Calculations on monoclinic Mg6 S1 Se5 (C2/m) with DFT (LDA) yield a volume per atom of 19.7 Å3/atom.

With mBEEF, we obtain for A15 V3Au (+1.6% biaxial strain in the (110) plane) a volume per atom of 14.2 Å3/atom. Experimentally, unstrained V3Au (Pm-3m) has a volume of 15.57 Å³/atom (diffraction).

With hybrid DFT (HSE06), we obtain for tetragonal B1 Mg3 N3 (P4/mmm) a volume per atom of 10.6 Å3/atom. In the lab, B1 Mg3 N3 (P63/mmc) shows a volume of 12.46 Å³/atom (diffraction).

With BEEF-vdW, we obtain for orthorhombic intermetallic BaPtZn (Cmcm) a volume per atom of 27.2 Å3/atom.

Calculations on BaAl2Ge2 (I4/mmm) with MACE-MPA-0 (machine-learned potential) yield a volume per atom of 24.2 Å3/atom. In experiments on it, the volume is 23.56 Å³/atom (diffraction).

With hybrid DFT (HSE06), we obtain for tetragonal intermetallic Ni3Sn (I4/mmm) a volume per atom of 12.5 Å3/atom. Experimentally, Ni3Sn (Fm-3m) has a volume of 13.37 Å³/atom (diffraction).

Calculations on monoclinic zirconium titanium oxide ZrTi2O6 (Cm) (at 2.5 GPa) with DFT (PBEsol) yield a volume per atom of 11.3 Å3/atom.

Calculations on orthorhombic As2 O3 Zr3 (Cmcm) with DFT (PBEsol) yield a volume per atom of 17.8 Å3/atom.

With hybrid DFT (HSE06), we obtain for TaWPt6 (P-6m2) a volume per atom of 15.3 Å3/atom.

With DFT (PBEsol), we obtain for Cu3AsS4 (P-43m) (-2% uniaxial strain along [110]) a volume per atom of 17.7 Å3/atom. Experiment gives unstrained Cu3AsS4 (Pmn21) a volume of 18.46 Å³/atom (diffraction).

With DFT (PBEsol), we obtain for tetragonal Ca2 Li1 O1 Sb1 (P4/mmm) a volume per atom of 19.3 Å3/atom.

Calculations on 4H hexagonal Ag (+2% biaxial strain in the (0001) plane) with EAM (force field) yield a volume per atom of 17.5 Å3/atom. Experiment gives unstrained Ag (P63/mmc) a volume of 18.04 Å³/atom (diffraction).

With DFT (PBEsol), we obtain for TiTaWAl (P4mm) a volume per atom of 16.1 Å3/atom.

With DFT (PBEsol), we obtain for alpha-PbBiVO5 (-0.5% uniaxial strain along [001]) a volume per atom of 15.7 Å3/atom.

With DFT (r2SCAN), we obtain for orthorhombic nickel phosphide NiP (Cmcm) a volume per atom of 12.1 Å3/atom. In the lab, NiP (Pbca) shows a volume of 12.72 Å³/atom (diffraction).

With PET-MAD-S 1.6 (machine-learned potential), we obtain for MgCd2TeSe2 (C2/m) a volume per atom of 24.0 Å3/atom.